DFT results

GGA-PBEsol predicts that Hg2BeTe3 (P3m1) has a formation enthalpy of -0.13 eV per atom.
DFT-LDA gives a freestanding sheet of VNbO4 a formation enthalpy of -2.49 eV per atom.
GGA-PBEsol gives ordered Ga0.2Al0.8Sb (Cm) a formation enthalpy of -0.11 eV per atom.
MACE-MPA-0 (machine-learned potential) predicts that Ta2ZrTiO8 (Pmm2) has a formation enthalpy of -2.94 eV per atom.
GGA-PBE predicts that Ta2PdS6 (C2/m) (remark: doubtful: it includes the strain energy of another functional's geometry) has a formation enthalpy of -0.88 eV per atom.
GGA-PBE predicts that HfTiVN3 (P3m1) (remark: doubtful) has a formation enthalpy of -1.46 eV per atom.
MACE-MPA-0 (machine-learned potential) gives NbMoCo6 (P-6m2) a formation enthalpy of -0.09 eV per atom.
MACE-MPA-0 (machine-learned potential) gives Au2TaNbS6 (Pmc21) (remark: doubtful: it relaxed to a cell whose proportions differ from the given one's by over 8%) a formation enthalpy of -0.57 eV per atom.
GGA-PBE gives HfTi3Si4 (Pmmm) (remark: doubtful: it includes the strain energy of another functional's geometry) a formation enthalpy of -0.49 eV per atom.
SCAN predicts that GeGa2Te4 (I-4m2) (remark: doubtful: it includes the strain energy of another functional's geometry) has a formation enthalpy of -0.03 eV per atom.
PET-OMAD-S (machine-learned potential) predicts that Y3InGa2N6 (P3m1) has a formation enthalpy of -0.89 eV per atom.
GGA-PBEsol gives TiFe2 (C2/m) (remark: not the ground state) a formation enthalpy of -0.07 eV per atom. In experiments on TiFe2 (P63/mmc), the formation enthalpy is -81.6 kJ/mol (at 298 K, by solution calorimetry).